- tetragonal Ba2ZrNbO6 in P4/mmm, #123, -1.5% uniaxial strain along [001]: DFT (PBE) average Poisson strain 0.362 %
- In2GaAlS5O in Cm, -3.6% uniaxial strain along [010]: DFT (r2SCAN) calculated smallest direct gap 0.891 eV
- CoPtFe2 in Pmmm: DFT (PBEsol) density 12.47 g/cm^3, average nearest-neighbor distance ⟨d_NN⟩ 2.494 Å, lattice parameter a 2.643 Å, b 3.514 Å, unit-cell parameter c 5.242 Å, mean Fe-site bond distance (CN = 12) 2.585 Å
- tetragonal zinc aluminum selenide in I-42m, #121: DFT (PBE) average volume per atom 25 A^3/atom; vs expt.: ZnAl2Se4 (I-4): volume = 23.58 Å³/atom (diffraction)
- rock-salt argentous fluoride, -0.5% biaxial strain in the (110) plane: AM05 average electron speed at the Fermi level 2.105 10⁵ m/s, strain energy -0.122 meV atom⁻¹, ⟨σ_∥⟩ (tension positive) 0.142 GPa
- Mg4SnZnO6 in P2/m, at 2 GPa: HSE06@PBE calculated smallest direct gap 1.860 eV
- tetragonal dimolybdenum boride, -2% biaxial strain in the (001) plane: MACE-MPA-0 (machine-learned potential) strain energy 15.99 meV atom⁻¹, ⟨σ_∥⟩ (tension positive) -10.83 GPa
- rhombohedral Zn2PI in R3m, #160, at 1 GPa: DFT (PBEsol) average volume per atom 24 A^3/atom
- trigonal WMo2S6 in P3m1, #156, +2% uniaxial strain along [11-20], other dimensions held: PBE0@PBE calculated smallest direct gap 2.667 eV
- fcc elemental rhodium: DFT (PBEsol) average volume per atom 14 A^3/atom; vs expt.: volume = 13.75 Å³/atom (diffraction)
- Mg4GeSiO8 in P3m1: rigid-ion Morse (force field) average volume per atom 11 A^3/atom
- orthorhombic ordered Hf0.25Ti0.75O2 in Cmmm, #65, -1.5% biaxial strain in the (010) plane: DFT (PBE) (remark: doubtful) electron effective mass m* 1.02 m_e